DFT results

compound  symmetry  case  functional  result  observed
PdPbPo  P2$_{1}$3, cubic  -  r2SCAN+rVV10  calculated band gap E$_{g}$ 0.00 eV  -
Y$_{2}$Br$_{2}$Cl  C2/m, monoclinic  -  DFT (r2SCAN)  CBM effective mass 1.69 m0  -
LaGaGeI  R-3m  -  r2SCAN+D4  magnetic moment 0.00 μB/atom  -
Zn$_{2}$ZrO$_{4}$  R-3m, rhombohedral  -  hybrid DFT (HSE06)  calculated direct band gap 4.16 eV  -
rhombohedral Ba$_{2}$BiSbO$_{6}$  -  -  DFT (r2SCAN)  ion-clamped dielectric constant (r²SCAN) 4.90  -
Zn$_{2}$GaSbN$_{4}$  I-4, tetragonal  -  DFT (PBEsol)  V/N 12.4 Å3/atom  -
CaBe2Ge2-type As2NdNi2  -  -  a learned potential, quasi-harmonic to first order, on a structure that the potential relaxed and DFT didn't  α$_{L}$ (directional avg., 300 K, ML potential) 12.7 ppm/K; mean linear thermal expansion coefficient from 300 to 1000 K predicted by a machine-learning potential 13.3 ppm/K; average Grüneisen parameter at 300 K from a machine-learning potential 2.04; thermal pressure coefficient at 300 K from a machine-learning potential 4.89 MPa/K; linear thermal expansion coefficient along the a axis at 300 K from a machine-learning potential 17.0 ppm/K; linear thermal expansivity parallel to b at T = 300 K (machine-learned force field) 17.0 ppm/K  -
Li$_{2}$MoO$_{3}$(TeO$_{3}$)  R3, rhombohedral  -  r2SCAN+rVV10  magnetic moment 0.00 μB/atom  -
NaAgO$_{2}$  Pnma, orthorhombic  -  r2SCAN+rVV10  calculated band gap E$_{g}$ 1.08 eV  -
LiGaPo$_{2}$  I-42d, tetragonal  -  r2SCAN+rVV10  mass density 6.34 g/cm^3; decomposition energy ΔE$_{d}$ (compound minus competing phases) 18 meV/atom; cohesion energy 2.87 eV atom⁻¹  -
TlTe  Fm-3m, cubic  -  linear response in PBEsol  electron-phonon coupling constant 0.80  -
Bi3Se4  R-3m  -  DFT (r2SCAN)  root mean square Fermi velocity 5.24 10⁵ m/s; plasma frequency anisotropy ω$_{p}$,mid/ω$_{p}$,min 2.9  -
SrTl  Pm-3m, cubic  wavelength: 633, thickness: 10  DFT (r2SCAN)  red–green coordinate a* 11; color coordinate b* 2; CIE 1976 a,b chroma 11; flat-surface absorptance averaged over the solar spectrum 31 %; VLT of a 10 nm film 44 %; width of the hyperbolic energy window 0.00 eV  -
NaCuGe4Te5  I-4  -  DFT (r2SCAN)  magnetic moment 0.00 μB/atom  -
Y$_{2}$ZnGa$_{2}$O$_{7}$  P6$_{3}$mc, hexagonal  -  DFT (r2SCAN)  V/N 12.3 Å3/atom  -
BiPdTe$_{3}$  R3m, rhombohedral  -  DFT (PBE)  mass density 8.04 g/cm^3; decomposition energy ΔE$_{d}$ (compound minus competing phases) 83 meV/atom; cohesion energy 2.91 eV atom⁻¹; N(E$_{F}$) 0.53 per eV per atom  -
orthorhombic MoO$_{3}$  -  -  r2SCAN+rVV10  magnetic moment 0.00 μB/atom  -
LiCuZn  Imma, orthorhombic  -  DFT (PBEsol)  V/N 14.0 Å3/atom  -
Ti$_{5}$AlSb$_{2}$  I4/mcm, tetragonal  -  DFT (r2SCAN)  magnetic moment 0.00 μB/atom  -
SrPbO$_{3}$  R3c, rhombohedral  -  hybrid DFT (HSE06)  calculated direct band gap 1.28 eV; calculated band gap including spin-orbit coupling 1.26 eV  SrPbO3 (Pnma): band gap 1.76 eV (optical)
KAuSe$_{2}$  P4/mbm, tetragonal  -  r2SCAN, of the electrons alone, at long wavelengths  linear birefringence 1.202; refractive index (RI) 2.729  -
RbReO$_{4}$  I-4, tetragonal  -  DFT (r2SCAN)  ΔE$_{f}$ -1.97 eV atom⁻¹  RbReO4 (I41/a): formation enthalpy -256.9 kcal/mol (298 K)
CsAl(CO$_{3}$)$_{2}$  R-3m, rhombohedral  -  HSE06, of the electrons alone, at long wavelengths  linear birefringence 0.132; refractive index (RI) 1.569  -
Rb$_{5}$Sb$_{4}$  C2/m, monoclinic  -  r2SCAN+rVV10  width of the transparency window above the lowest plasmon 1.27 eV; width of the hyperbolic energy window 0.23 eV; CIE 1976 a,b chroma 6; L* 56; red–green coordinate a* 5; color coordinate b* -3  -